First-principles data

compound & symmetry & case & functional & remark & result & experimental value \\
\hline
Mg3NCl3 & Pm-3m & - & DFT (r2SCAN) & - & computed bandgap energy 3.16 eV & - \\
NbW3CrN5 & P3m1 & - & PW91 & - & DOS near E$_{F}$ (about ±0.2 eV) 0.597 states/eV per atom; spin polarization around the Fermi energy 19.40 % & - \\
LiLu4AlS8 & F-43m & - & DFT (PBEsol) & - & V/N 22.1 Å^3/atom & - \\
SbBiSeTe$_{2}$ & - & 2D slab & DFT (r2SCAN) & - & computed E$_{g}$ (direct) 1.236 eV & - \\
Sn$_{2}$Si$_{3}$Ge$_{5}$ & R3m & -1.5% uniaxial strain along [0001] & DFT (PBE) & - & V/N 24.8 Å^3/atom & - \\
GeSi4 & R3m & +3% uniaxial strain along [11-20], other dimensions held & DFT (PBE) & - & CBM effective mass 0.29 m_0 & - \\
cuprite (copper(I) oxide) & - & +4.5% biaxial strain in the (001) plane & DFT (LDA) & - & computed bandgap energy 0.26 eV & unstrained Cu2O (Pn-3m): band gap 2.1 eV (direct) \\
VAsCl & Amm2 & -1.5% biaxial strain in the (100) plane & rVV10 & - & DOS near E$_{F}$ (about ±0.4 eV) 0.647 states/eV per atom; spin polarization around the Fermi energy 6.16 % & - \\
Mn$_{3}$Co$_{3}$Ni$_{2}$N$_{2}$ & Pmmm & - & PET-OMat-S (machine-learned potential) & - & wavenumber of the lowest-lying optical phonon at the Brillouin zone centre (negative if imaginary) 93.68 cm-1 & - \\
Pb$_{3}$S$_{2}$Se & C2/m & - & DFT (PBE) & - & V/N 28.0 Å^3/atom & - \\
lanthanum tantalate & P-4m2 & - & DFT (PBE) & - & V/N 12.8 Å^3/atom & LaTaO4 (Cmc21): volume 13.63 Å³/atom (diffraction) \\
vacancy-ordered double perovskite cesium tin(IV) bromide & Fm-3m & - & DFT (LDA) & - & V/N 32.4 Å^3/atom & - \\
lithium arsenide & P6/mmm & - & DFT (PBEsol) & - & density 1.869 g/cm³; mean distance to the closest neighbouring atom 2.516 Å; a-axis lattice constant 4.484 Å; cell parameter along the c axis 4.887 Å; mean bond length between the As site and its 8 nearest neighbours 2.552 Å & Li3As (hexagonal, P63/mmc): density 2.42 g/cm³ (calculated density) \\
γ-silicon nitride & - & +1.5% biaxial strain in the (001) plane, other dimensions held & non-SCC DFTB (tight binding) & - & strain-induced change in total energy 2.722 meV per atom; avg. in-plane stress (+ = tension) 3.367 GPa & - \\
La$_{2}$ReO$_{5}$ & I4/m & -1.5% uniaxial strain along [110], other dimensions held & DFT (PBEsol) & - & mean distance to the closest neighbouring atom 2.096 Å; minimum first-shell coordination distance d$_{min}$ of O 1.924 Å; longest O–neighbour distance in the first coordination sphere 2.386 Å & - \\
tetragonal zircon BiVO4 & I41/amd & - & DFT (LDA) & - & CBM effective mass 1.09 m_0 & - \\
BaAl$_{2}$ZrO$_{6}$ & P2$_{1}$/m & - & DFT (PBEsol) & - & V/N 13.9 Å^3/atom & - \\
TiMoAlC & P-3m1 & at 4 GPa & DFT (PBEsol) & - & ΔV/V -2.244 % & - \\
Ge2SeTe & - & sheet, +1% biaxial strain in its plane & rev-vdW-DF2 & doubtful & CBM effective mass 0.17 m_0 & - \\
bismuth trichloride & Pm-3m & +2% biaxial strain in the (001) plane & DFT (PBE) & - & strain-induced change in total energy 8.433 meV per atom; avg. in-plane stress (+ = tension) 1.623 GPa & - \\
In$_{2}$Ga$_{4}$P$_{5}$As & Cm & -1.2% uniaxial strain along [100] & HSE06@PBE & - & computed bandgap energy 1.42 eV & - \\
Bi$_{2}$TeSe & P3m1 & - & r²SCAN+rVV10 & doubtful: the gap is so narrow that the bands may be crossed or inverted & computed E$_{g}$ (direct) 0.142 eV & - \\
Rb$_{2}$MnTe$_{2}$ & Ibam & -1.5% biaxial strain in the (001) plane & DFT (PBE) & - & computed bandgap energy 1.03 eV & - \\
copper indium telluride & P3m1 & - & DFT (PBEsol) & - & polycrystalline shear modulus in the Voigt-Reuss-Hill approximation 15.02 GPa; E$_{VRH}$ 40.66 GPa; elastic modulus C$_{11}$ 68.15 GPa; elastic modulus C$_{12}$ 39.80 GPa; elastic modulus C$_{13}$ 27.45 GPa; elastic modulus C$_{33}$ 92.14 GPa & CuInTe2 (chalcopyrite, I-42d): Young's modulus 64 GPa (ultrasound) \\